Simulation summary

According to r²SCAN, monoclinic BaSr4O5 [C2/m, no. 12] has an elongation of the Wulff shape of 1.011, a flatness of the crystal's equilibrium form of 1, a percentage of total facet area from the dominant form in the equilibrium morphology of 67 %, an average surface energy γ_avg of the Wulff particle of 0.55 J/m^2, a 5 nm particle formation energy of -2.832 eV per atom and an ECS sphericity of 0.81.
According to the study of doping limits (r2SCAN, against HSE06's band edges), wurtzite ZnO [P63mc] has an E_pin(p-type) − E_VBM of 0.02 eV and an n-type doping limit (E_CBM − E_F) of -1.86 eV.
At the r²SCAN level, BaIn2O4 [P6322] shows a net spin moment of 0.00 μ_B/atom.
According to r²SCAN, a tetragonal Hf3Ge(201) slab [P42/n, no. 86] has a surface formation energy of 2.10 J/m^2.
According to HSE, rhombohedral La3ScO6 [R-3, no. 148] has a mean atomic volume of 16.4 A^3/atom.
According to r2SCAN+rVV10, against HSE06's band edges, the Cl_i defect in trigonal Bi4GeSe7 [P-3m1, no. 164] has a donor ionization energy of 0.38 eV, an acceptor CTL w.r.t. VBM of 0.47 eV and a depth ΔE of the deepest defect level from the closer of E_c and E_v of 0.38 eV.
At the the study of a defect (r2SCAN+rVV10, against HSE06's band edges) level, the H_i defect in monoclinic MgHg2Te3 [Cc, no. 9] shows a defect formation energy E_f (E_F at midgap, most favorable chemical potentials) of 1.42 eV.
At the r2SCAN+rVV10 level, monoclinic Ag2In2Te3S [C2, no. 5] shows a bulk modulus B of 45 GPa.
At the r2SCAN, for its lowest face level, rhombohedral La6WO12 [R-3, no. 148] shows a surface energy γ of 0.70 J/m^2 and a surface ionization energy of 5.53 eV.
According to GGA-PBEsol, monoclinic Sr7Mg16RhP16 [Cm, no. 8] (remark: the magnetic order is undecided) has a maximum atomic magnetic moment μ_max of 0.26 Bohr magnetons, a net magnetization of 0.01 T, an abs((N_↑ − N_↓)/(N_↑ + N_↓)) at E_F of 46 % and a lowest energy among non-FM spin configurations, referenced to FM of 1 meV per magnetic atom.
At the r²SCAN level, an orthorhombic Ir3Zn5(111) slab [Cmmm, no. 65] shows a workfunction of 4.44 eV.
In the lab, NiAl2O4 (spinel, Fd-3m) shows a density of 4.51 g/cm³ (X-ray density). At the r2SCAN+U level, inverse spinel NiAl2O4 [Imma, no. 74] shows a volumetric mass density of 4.43 g cm⁻³ and a decomposition energy (negative if stable) of 61 meV per atom.
At the r2SCAN+rVV10 level, orthorhombic BaInBi [Pnma, no. 62] shows a ΔE_f of -0.81 eV per atom.
At the r²SCAN level, tetragonal Ni6SiS2 [I-4m2, no. 119] shows a ΔE_f of -0.41 eV per atom.
According to HSE, AgCuS [Cmcm] has a net spin moment of 0.00 μ_B/atom.
According to r2SCAN+rVV10, monoclinic Cu2ZnGeSeS3 [Cm, no. 8] has a rigidity modulus of 35 GPa and a modulus of elasticity of 92 GPa.
At the HSE06, on the structure from r2SCAN, of the electrons alone, at long wavelengths level, PuNbO4 [C2/c] shows a Δn of 0.113 and a refractive index of 2.257.
At the r²SCAN level, a dilute In dopant in tetragonal ZrTa2N [P4/nmm, no. 129] shows a ΔH_sol(In) of 0.78 eV, a solution energy of In at the solubility limit of 1.06 eV and a ΔV_rel(In) of 2.7 Å^3.
According to r²SCAN, triclinic Na2Te4O9 [P-1, no. 2] has a volumetric mass density of 4.96 g cm⁻³, a decomposition energy (negative if stable) of -12 meV per atom and a cohesive energy (E_coh) of 3.76 eV per atom.
According to r2SCAN+rVV10, monoclinic LaSbO4 [P21/c, no. 14] has a net spin moment of 0.00 μ_B/atom.
At the r²SCAN level, orthorhombic CaPdAl [Pbcm, no. 57] shows a formation energy E_f of the most favorable swap defect between two different elements of 1.17 eV.
At the r²SCAN level, the C_i defect in monoclinic ZrNb5C4 [C2/m, no. 12] shows an E_b of one added C atom of 1.91 eV, a change in cell volume induced by one extra carbon atom of 2.6 Å^3 and a change in total magnetic moment of the cell on adding one C atom of 0.00 Bohr magnetons.
In the lab, BeS (F-43m) shows a band gap of 5.5 eV. At the HSE level, zinc-blende BeS [F-43m] shows a computed electronic band gap of 4.07 eV.
At the r²SCAN level, monoclinic Ra4Co3O10 [P21/c, no. 14] shows a volumetric mass density of 8.34 g cm⁻³, a decomposition energy (negative if stable) of 48 meV per atom and a cohesive energy (E_coh) of 4.87 eV per atom.
At the an estimate of Ce³⁺'s light (PBEsol ΔSCF and a learned potential's force constants) level, rhombohedral Gd3YO6 [R-3, no. 148] shows a predicted Stokes shift ΔS of the Ce³⁺ activator of 0.19 eV and an estimated spectral width of each of the two luminescence bands of trivalent cerium at 300 K of 188 meV.
At the r2SCAN+rVV10 level, monoclinic HfTi5N6 [C2/m, no. 12] shows a net spin moment of 0.00 μ_B/atom.
At the r²SCAN level, cubic PdSnSe [P213, no. 198] shows a mean atomic volume of 21.1 A^3/atom.
At the r2SCAN+U level, rhombohedral Ni5O8 [R-3m, no. 166] shows a mean atomic volume of 10.2 A^3/atom.
At the r2SCAN+rVV10 level, cubic PaOs3 [Pm-3m, no. 221] shows a mean atomic volume of 16.5 A^3/atom.
According to r2SCAN+rVV10, the V_Sb⁰ defect in monoclinic LaSb3Te6 [P21/m, no. 11] (Sb-rich) has an energy of formation of 1.10 eV.
According to r²SCAN, a tetragonal ScZn8Si7Sb16(001) slab [I-4, no. 82] has a surface formation energy of 0.57 J/m^2.
At the r²SCAN level, the V_Ag⁰ defect in tetragonal Ag2HgSiSe4 [I-42m, no. 121] shows a net magnetic moment of the vacancy supercell relative to the pristine supercell of 0.00 Bohr magnetons.